DFT results

| Formula | Space group | System | Functional | Result | observed |
|---|---|---|---|---|---|
| As4O7 | P-1 | - | DFT-PBEsol | average electron effective mass 1.48 m_e | - |
| rhombohedral BiFeO3 | R3c | biaxial ε∥ = -2%, (0001) plane | MACE-MPA-0 (machine-learned potential) | atomic volume 12.8 Å^3/atom | unstrained BiFeO3 (R3c): volume 12.36 Å³/atom (296 K, diffraction) |
| rock-salt SnSe | Fm-3m | -4.5% uniaxial strain along [111] | hybrid DFT (HSE06) | E_strained − E_unstrained 8.419 meV per atom; σ_uniaxial (tensile > 0) -2.137 GPa | - |
| spinel ZnGa2O4 | Fd-3m | -1.5% uniaxial strain along [111], other dimensions held | hybrid DFT (HSE06) | calculated direct gap Eg,dir 4.658 eV | - |
| CoNi3Ga4Ge4 | I-42m | uniaxially strained by -1.2% along [110] | r²SCAN+rVV10 | electronic density of states near the Fermi level (within about 0.4 eV) 0.449 states/eV per atom; E_strained − E_unstrained 1.187 meV per atom; σ_uniaxial (tensile > 0) -2.111 GPa | - |
| Pb2SnS2Te | P-3m1 | - | DFT-PBEsol | G_Hill 30.91 GPa; polycrystalline Young's modulus (Hill) 77.93 GPa; single-crystal elastic constant C11 93.82 GPa; single-crystal elastic constant C12 28.35 GPa; single-crystal elastic constant C13 42.02 GPa; single-crystal elastic constant C33 76.37 GPa | - |
| chalcopyrite BeGeAs2 | - | - | PET-OMat-S+D3(BJ) (machine-learned potential) | E_f -0.14 eV per atom | - |
| CsRbCaCl4 | I4mm | - | DFT (LDA) | E_f -2.54 eV per atom | - |